Simulation summary

Boltzmann equation in the hybrid HSE06 predicts that ZnIn2Te4 in I-4 has a coherence fraction κC/κL at room temperature (HSE06, BTE) of 1.24 %, a κph anisotropy ratio (max/min, 300 K, HSE06-BTE) of 1.12, a lattice thermal conductivity along the least conductive direction at room temperature (BTE, HSE06) of 3.48 W/m·K, a mean ratio of phonon linewidth to phonon frequency at room temperature from the Boltzmann equation with HSE06 force constants of 0.98 %, a mean phonon thermal conductivity at room temperature from Boltzmann transport with the HSE06 hybrid functional of 3.62 W/m·K and a HSE06 mean lattice thermal conductivity κ_lat at room temperature including boundary scattering in 20 nm grains of 0.997 W/m·K. When it is measured, the thermal conductivity is 2.1 W/(m K) (300 K).
Boltzmann equation in r2SCAN predicts that Cd2SiO4 in Imma has a proportion of κL due to wave-like phonon tunnelling at room temperature (Boltzmann equation, r2SCAN) of 11.84 %, a ratio of κL in the most conductive direction to that in the least conductive at room temperature (Boltzmann transport, r²SCAN) of 1.51, a minimum over directions of the lattice thermal conductivity κl at room temperature from r2SCAN Boltzmann transport of 3.20 W/m·K, a mean ratio of phonon line width to phonon frequency at room temperature (DFT-BTE, r2SCAN) of 2.52 % and a mean phonon thermal conductivity at room temperature calculated with the r2SCAN functional of 4 W/m·K.
G0W0 with spin-orbit coupling predicts that MgTe in F-43m has a calculated E_gap of 3.9 eV. When it is measured, the band gap is 3.6 eV.
Boltzmann equation in r2SCAN gives GeSi3O8 in P3_221 a proportion of κL due to wave-like phonon tunnelling at room temperature (Boltzmann equation, r2SCAN) of 12.00 %, a mean ratio of phonon line width to phonon frequency at room temperature (DFT-BTE, r2SCAN) of 1.70 %, a Tr(κL)/3 at room temperature from DFT (r2SCAN) and the Boltzmann transport equation of 5.09 W/m·K and a mean phonon thermal conductivity κph at room temperature and 20 nm grain size calculated with the r2SCAN functional of 2.23 W/m·K.
r2SCAN meta-GGA gives Y2AgS in P21/m (no spin) an atomic volume of 24 A^3/atom.
r2SCAN+rVV10 predicts that AgIn2AsS2 in Cm has a G-modulus of 18 GPa and a tensile modulus of 49 GPa.
Boltzmann equation in r2SCAN+rVV10 gives LiPrAg2P2 in P-3m1 a proportion of κL due to wave-like phonon tunnelling at room temperature (Boltzmann equation, r2SCAN) of 11.60 % and a mean ratio of phonon line width to phonon frequency at room temperature (DFT-BTE, r2SCAN) of 5.88 %.
r2SCAN+rVV10 gives a NbSb3O7(1-10) slab in P-1 a surface energy σ of 0.6 J m-2.